DFT results

Bi2CoAlO6 (space group R3, #146) by r²SCAN+U -> magnetization M 0.00 μB per atom
AgPt7O16 (space group P-1, #2) by r2SCAN (remark: the magnetic order is undecided) -> magnetization M 0.04 μB per atom
NaGaIBr (space group Cmcm, #63) by r²SCAN+rVV10 -> magnetization M 0.00 μB per atom
monazite praseodymium phosphate by r2SCAN (remark: 4f moments left out) -> magnetization M 0.00 μB per atom
Ni6SnGe3Si2 (space group Pmn21, #31) by r2SCAN -> magnetization M 0.00 μB per atom
half-Heusler MgPtSb by r²SCAN+rVV10 -> magnetization M 0.00 μB per atom
Mg2RhPd (space group Pmma, #51) by r2SCAN -> magnetization M 0.00 μB per atom
NdRu2P2 (space group I4/mmm) by r2SCAN (remark: 4f moments left out) -> magnetization M 0.00 μB per atom
La3Fe2Si2P (space group I4/mmm, #139) by r2SCAN -> magnetization M 0.00 μB per atom
Hf2Au (space group I4/mmm, #139) by r²SCAN+rVV10 -> magnetization M 0.00 μB per atom
Zr3Cu4Si4 (space group Immm, #71) by PBEsol -> magnetization M 0.00 μB per atom
Li3LaI6 (space group C2/m, #12) by r²SCAN+rVV10 -> magnetization M 0.00 μB per atom
ScHf10N12 (space group R3m, #160) by r2SCAN -> magnetization M 0.00 μB per atom
K2NiF4-type dicalcium silicate by r2SCAN -> magnetization M 0.00 μB per atom
LiAl3Ti2O9 (space group P-3) by PBEsol -> magnetization M 0.00 μB per atom
WIr (space group P4/mmm, #123) by PBE -> magnetization M 0.00 μB per atom
Ga2Hf5N6 (space group R-3m, #166) by r2SCAN -> magnetization M 0.00 μB per atom
BiScGeTe4 (space group P21/m, #11) by r2SCAN -> magnetization M 0.00 μB per atom
Pt2Al3 (space group P-3m1, #164) by r2SCAN -> magnetization M 0.00 μB per atom
Ba2Ca(O2)3 (space group P21/c, #14) by r²SCAN+rVV10 -> magnetization M 0.00 μB per atom
Pt2AuGa (space group P2/m, #10) by r2SCAN -> magnetization M 0.00 μB per atom
BaYCuPo3 (space group Cmcm, #63) by r²SCAN+rVV10 -> magnetization M 0.00 μB per atom
ZnWO4 (space group I-4) by rev-vdW-DF2 -> magnetization M 0.00 μB per atom
Sr2Ir5B4 (space group Fmmm, #69) by r2SCAN -> magnetization M 0.00 μB per atom
TaS2Br2 (space group P-1, #2) by HSE06+D3 -> magnetization M 0.00 μB per atom
Li2Ca3S4 (space group P63mc) by r2SCAN -> magnetization M 0.00 μB per atom
LiNb2CS2 (space group P-3m1, #164) by r2SCAN -> magnetization M 0.00 μB per atom
EuAl2Ge2 (space group P-3m1) by r2SCAN (remark: the magnetic order is undecided) -> magnetization M 1.39 μB per atom; vs measured: saturation moment per atom = 1.4 μB (trigonal CaAl2Si2-type, single crystal, 2 K, isothermal magnetization)
CaCN2 (calcium cyanamide) (space group R-3m, #166) by r2SCAN -> magnetization M 0.00 μB per atom
PaIr3B2 (space group P6/mmm) by PBEsol -> magnetization M 0.00 μB per atom
K3CuO (space group Pm-3m, #221) by r²SCAN+rVV10 -> magnetization M 0.00 μB per atom
Ta2NbCl7 (space group I4/mmm, #139) by r²SCAN+rVV10 -> magnetization M 0.00 μB per atom